Computed values

1. 180° polarization domain wall on (101̄0) in wurtzite-structure Al₀.₉₁₇La₀.₀₈₃N, inversion domain boundary of zigzag IDB* type, one randomly generated alloy arrangement with 216 sites: r2SCAN+rVV10 a-axis lattice parameter (single domain) 3.174 Å, c (single domain) 5.091 Å
2. fcc Pb: r²SCAN (remark: the lattice has imaginary phonons at 295 K in one or more functionals) length of lattice vector a 4.9944 Å [expt.: a = 4.95 Å (cF4, 298 K)]
3. Mg and Hf co-doped wurtzite AlN (16.7% and 16.7% of cation sites, respectively), (0001) film, +3% epitaxial strain, one Al₃₂Mg₈Hf₈N₄₈ SQS supercell: r²SCAN (remark: not checked against measurements) unit-cell dimension a 3.337 Å, cell length c 4.865 Å
4. wurtzite Al0.75Sc0.25N with Lu on 8.33% of the cation sites, stress-free, one quasi-random Al32Sc12Lu4N48 cell: HSE (remark: not checked against measurements) unit-cell dimension a 3.278 Å, cell length c 5.020 Å
5. rutile TiO2 with 1 Al for Ti and 1 Ta for Ti in 8 formula units, lowest arrangement found, (110) film at -2% biaxial strain, space group Cm, the ideal rutile cell's axes a ≤ b: GGA-PBEsol (remark: not checked against measurements; for one orientation of the dopants) length of lattice vector a 4.575 Å, b lattice parameter 4.575 Å, unit-cell dimension c 2.890 Å, V/Z 30.24 Å^3, maximum deviation of the cell angles from 90° 1.6 degrees
6. NiRhP (P-62m): r²SCAN length of lattice vector a 5.923 Å, cell length c 3.505 Å
7. wurtzite AlN:Hf with 6.25% cation-site substitution and 2.08% of cation sites vacant for charge compensation, (0001) film, +3% epitaxial strain, one Al₄₄Hf₃N₄₈ SQS supercell: r²SCAN (remark: not checked against measurements) unit-cell dimension a 3.236 Å, cell length c 4.893 Å
8. Hf,C-codoped wurtzite AlN with 2.08% of the cation sites occupied by Hf and 2.08% of the anion sites by C, stress-free, Al₄₇HfCN₄₇ SQS supercell, one configuration: GGA-PBEsol (remark: not checked against measurements) unit-cell dimension a 3.131 Å, cell length c 4.974 Å
9. wurtzite-structure ZnO with 16.7% of its cation sites occupied by Cd, stress-free, Zn₄₀Cd₈O₄₈ SQS supercell, one configuration: HSE (remark: not checked against measurements) unit-cell dimension a 3.310 Å, cell length c 5.299 Å
10. wurtzite-structure Al₀.₆₇Sc₀.₃₃N with 12.5% of its cation sites occupied by Lu, stress-free, Al₂₆Sc₁₆Lu₆N₄₈ SQS supercell, one configuration: r²SCAN (remark: not checked against measurements) unit-cell dimension a 3.357 Å, cell length c 4.999 Å
11. B2 AuY: RPBE length of lattice vector a 3.640 Å [expt.: a = 3.559 Å (diffraction)]
12. polar Pca2₁ phase of HfO₂ with 6.25 cat.% Gd and compensating vacancies on 1.56% of O sites, stress-free, Hf₃₀Gd₂O₆₃ SQS supercell, one configuration: r²SCAN (remark: not checked against measurements) unit-cell dimension a 5.267 Å, unit-cell parameter b 5.049 Å, cell length c 5.092 Å
13. layered hexagonal (held flat) AlN with O on 12.5% of the anion sites and compensating vacancies on 4.17% of the cation sites, stress-free, Al46N42O6 cell: GGA-PBEsol (remark: not checked against measurements) unit-cell dimension a 3.301 Å, cell length c 4.122 Å
14. perovskite-type CaTiO₃, (111) film clamped to the lattice of SrRuO3, space group Pc, pseudocubic axes a ≤ b ≤ c: DFT-LDA (remark: not checked against measurements) length of lattice vector a 3.798 Å, b lattice parameter 3.798 Å, unit-cell dimension c 3.821 Å, V/Z 55.03 Å^3, average cation–anion–cation bond angle between linked octahedra 153.4 degrees, maximum deviation of the cell angles from 90° 2.0 degrees
15. CuLi₂Sn (F4̄3m): r²SCAN length of lattice vector a 6.258 Å [expt.: a = 6.279 Å (powder X-ray diffraction)]
16. Zn and V co-doped wurtzite AlN (33.3% and 16.7% of cation sites, respectively), stress-free, Al₂₄Zn₁₆V₈N₄₈ SQS supercell, one configuration: r²SCAN (remark: not checked against measurements) unit-cell dimension a 3.172 Å, cell length c 5.072 Å
17. 180° ferroelectric domain wall parallel to (010) in the polar orthorhombic (Pca2_1) phase of Hf₀.₁₂₅Zr₀.₈₇₅O₂, tetragonal component switched, polar layers matched across the boundary, locally orthorhombic Pbca, one sample of random alloy disorder on 168 sites: r2SCAN+rVV10 a-axis lattice parameter (single domain) 5.265 Å, lattice constant b (of a single domain) 5.056 Å, c (single domain) 5.078 Å
18. polar o-HfO₂ co-doped on the cation sublattice with Lu (6.25%) and Nb (6.25%), stress-free, Hf₂₈Lu₂Nb₂O₆₄ SQS supercell, one configuration: r²SCAN (remark: not checked against measurements) unit-cell dimension a 5.252 Å, unit-cell parameter b 5.034 Å, cell length c 5.065 Å
19. perovskite SrTiO₃ supercell of 4 formula units with 1 Sr removed and 2 H added interstitially, lowest-energy configuration found, zero stress, space group Cm, pseudocubic axes with a ≤ b ≤ c: GGA-PBEsol (remark: not checked against measurements) length of lattice vector a 3.870 Å, b lattice parameter 3.872 Å, unit-cell dimension c 3.948 Å, V/Z 59.16 Å^3, average cation–anion–cation bond angle between linked octahedra 161.6 degrees, maximum deviation of the cell angles from 90° 0.1 degrees
20. rutile-type TiO₂ with 2 substitutional Al on the Ti sublattice and 1 vacancy on the O sublattice per 8-formula-unit cell, most stable candidate in the search, +1% biaxially strained (100) layer with P1 symmetry, rutile prototype axes: r2SCAN+rVV10 (remark: not checked against measurements) length of lattice vector a 4.482 Å, b lattice parameter 4.580 Å, unit-cell dimension c 2.984 Å, V/Z 30.60 Å^3, maximum deviation of the cell angles from 90° 1.8 degrees
21. polar o-ZrO₂ co-doped on the cation sublattice with Sr (3.12%) and Ta (6.25%), stress-free, Zr₂₉Ta₂SrO₆₄ SQS supercell, one configuration: HSE (remark: not checked against measurements) unit-cell dimension a 5.277 Å, unit-cell parameter b 5.063 Å, cell length c 5.093 Å
22. Os (P63/mmc): GGA-PBEsol length of lattice vector a 2.729 Å, cell length c 4.308 Å [expt.: a = 2.73, c = 4.31 Å (hcp, 298 K)]
23. CoGa₈Y₂ (P4/mmm): r²SCAN length of lattice vector a 4.204 Å, cell length c 11.027 Å [expt.: a = 4.226, c = 11.04 Å (Ho2CoGa8 type)]
24. wurtzite AlN with Mg on 8.33% of the cation sites and Si on 8.33% of the cation sites, (0001) film at 0% biaxial strain, one quasi-random Al40Mg4Si4N48 cell: GGA-PBEsol (remark: not checked against measurements) unit-cell dimension a 3.119 Å, cell length c 4.993 Å
25. AlN in the sodium chloride structure with Ti occupying 4.17% of the cation positions and C occupying 4.17% of the anion positions, stress-free, Al₄₆Ti₂C₂N₄₆ SQS supercell, one configuration: DFT-LDA (remark: not checked against measurements) unit-cell dimension a 4.029 Å
26. rock-salt Al₀.₆₇Sc₀.₃₃N doped with 4.17 at.% Gd (cation basis), stress-free, Al₃₀Sc₁₆Gd₂N₄₈ SQS supercell, one configuration: r2SCAN+rVV10 (remark: not checked against measurements) unit-cell dimension a 4.264 Å
27. Y-substituted BaTiO₃ perovskite (2 Y replacing Ba, 1 Ba vacancy, 8-f.u. cell), lowest-energy configuration found, zero stress, space group P4mm, pseudocubic axes with a ≤ b ≤ c: GGA-PBEsol (remark: not checked against measurements; functionals give different forms of the perovskite cell) length of lattice vector a 3.847 Å, b lattice parameter 3.847 Å, unit-cell dimension c 4.230 Å, V/Z 62.62 Å^3, average cation–anion–cation bond angle between linked octahedra 159.5 degrees
28. rs-GaN with 33.3 cation% Mg and 16.7 cation% Ta, stress-free, Ga₂₄Mg₁₆Ta₈N₄₈ SQS supercell, one configuration: GGA-PBEsol (remark: not checked against measurements) unit-cell dimension a 4.306 Å
29. B2 MgAu (Pm-3m): r²SCAN length of lattice vector a 3.2705 Å [expt.: a = 3.259 Å (CsCl type)]
30. polar Pca2₁ phase of Hf₀.₅Zr₀.₅O₂ with 6.25 cat.% Lu and compensating vacancies on 1.56% of O sites, (001) film, -2% epitaxial strain, one Hf₁₅Zr₁₅Lu₂O₆₃ SQS supercell: GGA-PBEsol (remark: not checked against measurements) unit-cell dimension a 5.143 Å, unit-cell parameter b 4.944 Å, cell length c 5.150 Å
31. polar o-Hf₀.₅Zr₀.₅O₂ co-doped on the cation sublattice with La (6.25%) and Ta (6.25%), (001) film, -2% epitaxial strain, one Hf₁₄Zr₁₄La₂Ta₂O₆₄ SQS supercell: GGA-PBEsol (remark: not checked against measurements) unit-cell dimension a 5.158 Å, unit-cell parameter b 4.970 Å, cell length c 5.167 Å
32. layered hexagonal ZnO alloyed with Mg (66.7% of the cation sublattice), flat layers imposed, on a wurtzite-phase (0001) template at +1% epitaxial strain, single quasirandom Mg₃₂Zn₁₆O₄₈ supercell: GGA-PBEsol (remark: not checked against measurements) unit-cell dimension a 3.300 Å, cell length c 4.480 Å